DFT (r2SCAN) run on Ag2BiGaSe4 in C2/m, on the lattice of Ag2BiInSe4 finished: D(E) averaged from about 0.2 eV below to about 0.2 eV above E_F = 0.140 states/eV per atom
DFT (PBEsol) run on Mn2PbMgTe4 in R3m, #160 (remark: not the ground state) finished: largest local spin magnetic moment μ_spin = 4.428 Bohr magnetons
hybrid DFT (HSE06) run on Rh2Pd3Pt3 in C222 finished: D(E) averaged from about 0.2 eV below to about 0.2 eV above E_F = 1.078 states/eV per atom
PBEsol+D3 run on Bi2OS2 in P4/nmm, -2.25% biaxial strain in the (001) plane finished: calculated minimum direct energy gap = 0.882 eV; vs lab value: Bi2OS2 (P4/nmm): optical gap 0.99 eV (from a Tauc plot that assumes a direct transition, at an unstated temperature, by diffuse reflectance, on a powder)
hybrid DFT (HSE06) run on Bi2Al2Ca in P63/mmc, #194 finished: calculated minimum direct energy gap = 0.153 eV, shear modulus (VRH average) = 26.59 GPa, E_Hill = 66.08 GPa, stiffness matrix element C11 = 82.28 GPa, stiffness matrix element C12 = 26.00 GPa, stiffness matrix element C13 = 24.26 GPa
hybrid DFT (HSE06) run on SbGaO3 in R3m, #160, in the SbAlO3 lattice finished: mean nearest-neighbour (NN) spacing = 1.890 angstrom, mean bond length between the Ga site and its 6 nearest neighbours = 1.948 angstrom
SCAN run on WHf3O8 in P-4m2, #115 finished: D(E) averaged from about 0.4 eV below to about 0.4 eV above E_F = 0.309 states/eV per atom
SCAN run on AgBGeSe4 in I-4, #82 (remark: doubtful: it includes the strain energy of another functional's geometry) finished: formation energy per atom = -0.21 eV/atom